First-principles data

With HSE06 hybrid DFT, we obtain for Ta2Ru [Fmmm] a theoretical band gap of 0.00 eV.
Calculations on trigonal NiRhAl2 [P3m1] with HSE12+SOC yield a volume of 13.5 Å³/atom.
With r2SCAN+D4, we obtain for rhombohedral In2Al3As3P2 [R3m] a volume of 23.8 Å³/atom.
With DFT (PBEsol), we obtain for Hg4SiGe3Se4 [Cm] a mean distance from Ge to its 3 nearest neighbours of 2.610 Å and a mean distance from Si to its 3 nearest neighbours of 2.479 Å.
Calculations on Rb4H2O2BrCl [Pm] with r2SCAN meta-GGA yield a mean electron effective mass of 0.42 m_e.
Calculations on tetragonal Sr4GeSe5 [I4] (in the Ca4GeSe5 lattice) with DFT (PBEsol) (remark: without LO-TO splitting) yield a highest zone-center phonon frequency of 210 cm-1.
Calculations on inverse Heusler Fe2CoGa with WC yield a density of states within about 0.2 eV of the Fermi level of 0.875 states/eV per atom, a mean Fermi velocity of 2.855 10⁵ m/s, a spin polarisation near the Fermi level of -41.20 % and a largest spin moment on one atom of 2.555 μB.
Calculations on trigonal CsZnSbCl6 [P312] with r2SCAN+D3(BJ) yield a mean electronic relative permittivity of 3.016, a long-wavelength refractive index (mean over directions) of 1.737 and a birefringence (extraordinary less ordinary index) of -0.184.
Calculations on tetragonal HfPd6Cd [P4/mmm] with PET-OMat-S (machine-learned potential) yield a shear modulus (Hill average) of 55.37 GPa, a Young's modulus (Hill average) of 147.8 GPa, an elastic constant C11 of 195.8 GPa, an elastic constant C12 of 127.5 GPa, an elastic constant C13 of 128.9 GPa and an elastic constant C33 of 177.5 GPa.
With DFT-LDA, we obtain for tetragonal B3N2Sb [P-4m2] a density of states within about 0.4 eV of the Fermi level of 0.184 states/eV per atom.
With r2SCAN meta-GGA, we obtain for PdNi2Al [P4/mmm] (-1.5% uniaxial strain along [001]) a lowest optical phonon at the zone centre (negative if imaginary) of 155.4 cm⁻¹.
With AM05, we obtain for rhombohedral LaCo2Ga [R-3m] a volume of 17.7 Å³/atom.
Calculations on orthorhombic ZrAsSe [Immm] with DFT (PBEsol) yield a theoretical band gap of 0.00 eV.
Calculations on kesterite copper zinc tin sulfide ((001) biaxial strain, ε = +3.6%) with r2SCAN+SOC yield a volume of 20.3 Å³/atom. Experimentally, unstrained Cu2ZnSnS4 (I-4) has a volume of 20.02 Å³/atom (293 K, diffraction).
Calculations on BeHgZnTe3 [Imm2] with DFT-LDA yield a theoretical band gap of 0.87 eV.
With r2SCAN-L, we obtain for orthorhombic Sn2GeSiO8 [Cmm2] a hole mass (harmonic mean over directions) of 1.584 m_e.
Calculations on cubic Gd3ScO [Pm-3m] with rMS-RPBEl (remark: not the ground state) yield a density of states within about 0.2 eV of the Fermi level of 0.915 states/eV per atom, a spin polarisation near the Fermi level of -24.78 % and a largest spin moment on one atom of 6.978 μB.
With r2SCAN meta-GGA, we obtain for chalcopyrite BeSiAs2 an elastic constant C33 of 149.3 GPa, an elastic constant C44 of 77.74 GPa, a Poisson's ratio (Hill average) of 0.198, a longitudinal speed of sound in a polycrystal of 6.430 km/s, a transverse speed of sound in a polycrystal of 3.947 km/s and an elastic Debye temperature of 486.3 K.
Calculations on MgCdSe2 [P-4m2] (+0.75% biaxial strain in the (100) plane) with DFT-LDA yield a volume of 26.6 Å³/atom.
With DFT (PBEsol), we obtain for monoclinic In2AlP3 [Cm] a formation energy of -0.06 eV/atom.
With HSE06 hybrid DFT, we obtain for hexagonal lanthanum gallate [P6_3/mmc] a theoretical smallest direct gap of 4.314 eV. In experiments on LaGaO3 (orthorhombic perovskite, Pnma), the band gap is 4.4 eV.
Calculations on tetragonal Al5P4As [I-4] (1 GPa) with GFN1-xTB (tight binding) yield a volume of 21.1 Å³/atom.
Calculations on Sr8Sb3As [Amm2] with HSE06 hybrid DFT (remark: doubtful: it includes the strain energy of another functional's geometry) yield an energy of mixing from Sr2Sb and Sr2As in the I4/mmm structure of 7.796 meV/atom.
Calculations on rhombohedral Cd4HgS4Se [R3m] with r2SCAN0+SOC yield a volume of 25.8 Å³/atom.
With PET-OMat-S (machine-learned potential), we obtain for Heusler HfCu2Al [Fm-3m] a lowest optical phonon at the zone centre (negative if imaginary) of 137.2 cm⁻¹.
Calculations on tetragonal Ca2GeSiN4 [I-4] with r2SCAN+D3(BJ) (remark: without LO-TO splitting) yield a highest zone-center phonon frequency of 864 cm-1.
Calculations on rhombohedral Y6MoO12 [R-3] with r2SCAN meta-GGA (remark: without LO-TO splitting) yield a highest zone-center phonon frequency of 761 cm-1.
With vdW-DF2, we obtain for monoclinic MgCd2SeSTe [Cm] ((001) biaxial strain, ε = +3%) an energy relative to the unstrained cell of 8.090 meV/atom and a mean in-plane stress, positive in tension of 1.411 GPa.
With DFT (PBEsol), we obtain for rhombohedral Cd4PbS5 [R3m] a volume of 26.4 Å³/atom.
Calculations on orthorhombic Na5H4Cl [Immm] with r2SCAN meta-GGA yield a mean electron effective mass of 0.56 m_e.
With PET-OMAD-S+D3(BJ) (machine-learned potential), we obtain for orthorhombic BaSr3S4 [Cmmm] a shear modulus (Hill average) of 31.27 GPa, a Young's modulus (Hill average) of 78.86 GPa, a Poisson's ratio (Hill average) of 0.261, a longitudinal speed of sound in a polycrystal of 4.874 km/s, a transverse speed of sound in a polycrystal of 2.771 km/s and an elastic Debye temperature of 305.9 K.
With DFT (PBEsol), we obtain for hexagonal ruthenium monoboride [P-6m2] ((11-20) biaxial strain, ε = +3.6%) (remark: without LO-TO splitting) a highest zone-center phonon frequency of 502 cm-1.